Calculated properties

DFT (LDA) gives tetragonal AgHg₂InS₄ in I4̄2m (ε_[001] = +3%, uniaxial) a calculated band gap Eg of 0.0 eV. PBEsol+SOC predicts that monoclinic WPt₅ in P2/m has a calculated band gap Eg of 0.0 eV. DFT-HSE06 predicts that iridium (Ir) (ε_[110] = +0.8%, uniaxial) has a calculated band gap Eg of 0.0 eV. Experiment gives unstrained Ir (Fm-3m) a band gap of 0 eV (a metal, no gap). HSEsol predicts that C49 hafnium disilicide in Cmcm has a calculated band gap Eg of 0.0 eV. Experimentally, it has a band gap of 0 eV (metallic, no gap).